compound & space group & system & method & remark & result & expt. \\
\hline
Mn1 Ru1 Sc1 Si2 & #119 & - & SCAN+rVV10 & - & average volume per atom 15.1 Å³/atom & - \\
Pb4CdSTe4 & R-3m & +0.8% biaxial strain in the (0001) plane & HSE06 & - & average volume per atom 31.7 Å³/atom & - \\
CuZn3Te4 & P-43m & -2% biaxial strain in the (110) plane & LDA & - & mean density of states in a window of roughly ±0.2 eV centred on E_F 0.441 states/eV per atom; energy relative to the unstrained structure 5.788 meV/atom; average in-plane stress (tensile positive) -1.826 GPa & - \\
silver selenide & #62 & - & PET-OMAD-S (machine-learned potential) & - & Hill shear modulus 15.93 GPa; Hill-averaged Young's modulus 44.50 GPa; total-energy difference E − E_P212121 19.94 meV/atom; Hill-averaged Poisson ratio 0.397; polycrystalline longitudinal sound velocity 3.330 km/s; transverse sound velocity v_t of the polycrystalline aggregate 1.378 km/s & - \\
Ag2 Pd2 Sb1 Sn1 & #99 & - & PBEsol & - & mean density of states in a window of roughly ±0.2 eV centred on E_F 0.354 states/eV per atom & - \\
trigonal BaSi2 & P-3m1 & - & r²SCAN & - & unit cell dimension a 4.055 Å; lattice parameter c 5.370 Å; ρ 4.202 g/cm³; ⟨d_NN⟩ 2.730 Å; average distance d_avg from Ba to the 6 nearest atoms 3.311 Å & a = 4.065, c = 5.347 Å (polycrystal, powder XRD), density 4.26 g/cm³ (high-pressure form, EuGe2 type) \\
Al1 As1 Ga3 N3 & #156 & +2.4% shear strain between [1-100] and [11-20] & HSE06 & - & mean density of states in a window of roughly ±0.2 eV centred on E_F 0.048 states/eV per atom; energy relative to the unstrained structure 2.195 meV/atom; shearing stress 2.126 GPa & - \\
Li1 P1 Sr1 & #187 & +1.2% biaxial strain in the (11-20) plane & AM05 & without LO-TO splitting & highest optical phonon frequency at Γ 438 1/cm & - \\
Cu1 Hg1 Ti2 & #123 & - & PBEsol & - & mean density of states in a window of roughly ±0.4 eV centred on E_F 1.146 states/eV per atom; maximum zone-centre vibrational frequency of the computational cell 290.9 1/cm; alloy formation enthalpy from the P4/mmm parent compounds TiHg and TiCu 20.45 meV/atom & - \\
Co7 Cu1 & #225 & - & r²SCAN & - & lowest Γ-point phonon frequency excluding acoustic modes (imaginary reported as negative) 128.2 1/cm & - \\
Ga1 Sc3 Se1 Te5 & #6 & - & r²SCAN+rVV10 & - & ρ 5.299 g/cm³; ⟨d_NN⟩ 2.730 Å; unit cell dimension a 7.133 Å; b-axis lattice constant 4.025 Å; lattice parameter c 10.30 Å; lattice parameter β (conventional cell) 102.4 deg & - \\
Ge1 S2 Sr1 & #166 & - & PBEsol & - & average volume per atom 23.1 Å³/atom & - \\